{"compound": "WPd8", "space_group": "I4/mmm, No. 139", "method": "SevenNet-0 (machine-learned potential)", "cell volume per atom [Å³ per atom]": 15.4}
{"compound": "La5AgPb3", "space_group": "P63/mcm, No. 193", "system": "Sr_La (14-fold site), 1/20 substitution", "method": "r²SCAN", "lattice parameter along the a axis [Å]": 9.829, "cell parameter along the c axis [Å]": 7.051, "average distance from the impurity site to the 14 nearest atoms [Å]": 3.779, "volume change per atom [%]": 0.431}
{"compound": "9R-BaGeO3", "space_group": "R-3m, No. 166", "method": "DD-PBE0", "theoretical band-gap energy [eV]": 4.21}
{"compound": "KBaCoH6", "space_group": "F-43m", "system": "neutral H interstitial, 36-atom cell, from the pure elements", "method": "r²SCAN", "formation energy E_f [eV]": 1.41}
{"compound": "Fe3Pd4Ni2", "space_group": "C2/m", "method": "EAM (force field)", "K_0 [GPa]": 166}
{"compound": "ZrTi2InB", "space_group": "P2/m, No. 10", "system": "Hf_Zr, 1/6 substitution", "method": "GAM", "density of states within about 0.4 eV of the Fermi energy [states/eV per atom]": 0.648}
{"compound": "TaSn4S7Se3", "space_group": "P3m1, No. 156", "system": "neutral Sn_Se (site 2 of 3), supercell size: 45 atoms", "method": "r2SCAN+D3(BJ)-ATM", "density of states within about 0.4 eV of the Fermi energy [states/eV per atom]": 0.221}
{"compound": "MgGa3", "space_group": "Pm-3m, No. 221", "system": "(111) slab, 4.8 Å slab", "method": "BEEF-vdW", "WF [eV]": 4.04}
{"compound": "ScAsTe", "space_group": "Pnma, No. 62", "system": "(010) slab, 3.9 Å slab", "method": "MACE-MPA-0 (machine-learned potential)", "γ_surf [J/m2]": 0.42}
{"compound": "GeO2", "space_group": "Pna21", "system": "(010) surface, 7.2 Å film", "method": "HSEsol", "conduction band minimum below the vacuum level [eV]": 5.11}
{"compound": "Fe3Co", "space_group": "Cmmm, No. 65", "system": "neutral V_Fe (site 1 of 3), 32-site supercell, μ_Co at the Co-rich limit", "method": "r²SCAN", "formation energy E_f [eV]": 2.47}
{"compound": "SrYO", "space_group": "P-1, No. 2", "system": "neutral V_O (site 1 of 2), vs. pure elements, 36 atoms/cell", "method": "HSE", "remark": "doubtful: it includes the strain energy of another functional's geometry", "formation energy E_f [eV]": 6.48}
{"compound": "MgSnAt4", "system": "nanosheet", "method": "rMS-RPBEl", "E_vac − E_VBM [eV]": 5.18}
{"compound": "KGdS2", "space_group": "R-3m, No. 166", "method": "MACE-MPA-0 (machine-learned potential)", "cell volume per atom [Å³ per atom]": 26.9, "lab value": "volume = 26.20 Å³/atom (303 K, diffraction)"}
{"compound": "Ti4Co16Cu3Ni", "space_group": "P-43m, No. 215", "method": "EAM (force field)", "cell volume per atom [Å³ per atom]": 12.6}
{"compound": "Au3Ag7", "space_group": "C2/m, No. 12", "system": "(100) slab, 7.9 Å slab", "method": "HSE", "WF [eV]": 4.14}